compound & space group & case & measured & method & remark & result \\
\hline
ordered Al₀.₅In₀.₅N & Pmma & - & Al0.5In0.5N (alloy, wurtzite, P63mc): optical gap = 2.56 eV (film, sputtered on sapphire, degenerate n-type 10^20-10^21 cm-3, Burstein-Moss shifted) & HSE06@PBE & - & theoretical direct gap E_g,dir 1.660 eV \\
ScSbSeSTe & - & isolated sheet & - & GLLB-SC & - & theoretical direct gap E_g,dir 2.383 eV \\
ordered Ge₀.₅Si₀.₅O₂ & P312 & - & - & LAK & doubtful: it includes the strain energy of another functional's geometry & E_form -2.4 eV/atom \\
ordered Ga₀.₂In₀.₈As & Imm2 & at p = 0.5 GPa & - & GGA-PBEsol & - & cell volume per atom 27 Å^3/atom \\
InGa2N3 & P3m1 & - & - & r²SCAN & - & theoretical E_g 0.8 eV \\
Ga₆P₅As & P3m1 & sheared by +2.25% between the [0001] and [1-100] axes & - & r²SCAN & - & E(ε) − E(0) 1.474 meV/atom; σ_shear 1.015 GPa \\
hcp Mg & P6₃/mmc & (11-20) in-plane biaxial strain of -1.6% & unstrained Mg (P63/mmc): band gap = 0 eV (a metal, no gap) & GGA-PBEsol & - & theoretical E_g 0.0 eV \\
NbMoS₄ & Cmmm & - & - & PET-OMat-S (machine-learned potential) & - & wavenumber of the lowest-lying optical phonon at the Brillouin zone centre (negative if imaginary) 42.24 cm-1 \\
Co₂CaPAs & I4mm & - & - & GGA-PBEsol & - & net magnetization 0.2 μ_B/atom \\
Nb₅HfC₅ & Cm & - & - & PET-OMat-S (machine-learned potential) & without LO-TO splitting & ω_max(Γ) 684 cm-1 \\
Pd₃FeMn₂ & Cmmm & sheared by +1.8% between the [100] and [001] axes & - & GGA-PBEsol & - & net magnetization 1.9 μ_B/atom \\
La2YAlO6 & P4/mmm & - & - & GGA-PBEsol & - & cell volume per atom 13 Å^3/atom \\
MnCu3 & Cmmm & -0.75% uniaxial strain along [010] & - & GGA-PBEsol & not the ground state & cell volume per atom 12 Å^3/atom \\
ordered PbZr₀.₅Ti₀.₅O₃ & Pmm2 & - & - & SevenNet-l3i5 (machine-learned potential) & - & wavenumber of the lowest-lying optical phonon at the Brillouin zone centre (negative if imaginary) -26.25 cm-1 \\
NiPtGeSi & Pm & - & - & GGA-PBE & - & cell volume per atom 15 Å^3/atom \\
ordered In₀.₅Ga₀.₅P & P3m1 & - & In0.5Ga0.5P (alloy, F-43m): band gap = 1.9 eV (298 K, direct, random alloy (disordered Ga/In)) & HSE06@PBE & - & theoretical E_g 1.4 eV \\
ordered In₀.₅Ga₀.₅P₀.₅Sb₀.₅ & R3m & +0.75% strain applied along the [0001] axis & - & PBE+D3(BJ) & - & density of states within about 0.2 eV of the Fermi energy 0.153 states/eV per atom; Fermi velocity averaged over the Fermi surface 3.836 10⁵ m/s \\
GaIn₅N₆ & P3m1 & +0.5% strain applied along the [0001] axis & - & GGA-PBE & - & E(ε) − E(0) 0.191 meV/atom; uniaxial stress (+ tensile, − compressive) 0.940 GPa \\
Zn₄MgHf & Pmma & - & - & GGA-PBE & - & cell volume per atom 17 Å^3/atom \\
CuZnMg & Imma & - & - & SevenNet-l3i5 (machine-learned potential) & - & cell volume per atom 15 Å^3/atom \\
AuLiB₂C₂ & P-3m1 & - & - & SevenNet-l3i5 (machine-learned potential) & - & compression modulus 113 GPa \\
In3Cu3Sn2 & Pmm2 & - & - & MACE-MPA-0 (machine-learned potential) & - & cell volume per atom 22 Å^3/atom \\
B2 AlIr & - & - & - & revTPSS & doubtful & density of states within about 0.2 eV of the Fermi energy 0.250 states/eV per atom; Fermi velocity averaged over the Fermi surface 4.783 10⁵ m/s \\
CoNiRhAl & I-4m2 & - & - & GGA-PBEsol & - & c-axis unscreened plasma energy 5.028 eV; orientation-averaged ρλ product 8.603 10⁻¹⁶ Ω m²; product of resistivity and electron mean free path in the ab plane 8.272 10⁻¹⁶ Ω m²; out-of-plane (c-axis) ρλ product 9.352 10⁻¹⁶ Ω m² \\
4H-SiC & - & ε_biax = +2.4% in the (0001) plane, all other strains zero & - & PET-OMat-S (machine-learned potential) & - & E(ε) − E(0) 20.69 meV/atom; average in-plane stress (σ_xx + σ_yy)/2 (tensile > 0) 12.43 GPa \\
W5MoN6 & Imm2 & +4.5% biaxial strain in the (001) plane & - & GGA-PBEsol & - & density of states within about 0.4 eV of the Fermi energy 0.530 states/eV per atom; E(ε) − E(0) 88.79 meV/atom; average in-plane stress (σ_xx + σ_yy)/2 (tensile > 0) 28.96 GPa \\
TaFeBa₂O₆ & P4/mmm & - & - & PET-OMat-S (machine-learned potential) & - & wavenumber of the lowest-lying optical phonon at the Brillouin zone centre (negative if imaginary) 59.04 cm-1 \\
Zr₂HfCN₂ & C2 & +3.6% [010] uniaxial strain, lateral dimensions fixed & - & GGA-PBE & - & average nearest-neighbor distance 2.294 Å; minimum first-shell distance around N 2.276 Å; longest N–neighbour distance in the first coordination sphere 2.419 Å \\
SiP & - & isolated sheet, in-plane strain: +2%, biaxial & - & LDA & - & CBM depth below vacuum 4.4 eV \\
ordered W₀.₅Mo₀.₅Se₂ & P-6m2 & ε_biax = +1.6% in the (0001) plane, all other strains zero & - & LDA & - & CBM effective mass 0.53 mₑ \\
ordered Nb₀.₅Ta₀.₅C & P4/mmm & - & - & GGA-PBE & - & density of states within about 0.2 eV of the Fermi energy 0.338 states/eV per atom; Fermi velocity averaged over the Fermi surface 8.484 10⁵ m/s \\
CuInCl4 & P2/m & at 4 GPa & - & B3LYP & - & theoretical direct gap E_g,dir 2.526 eV \\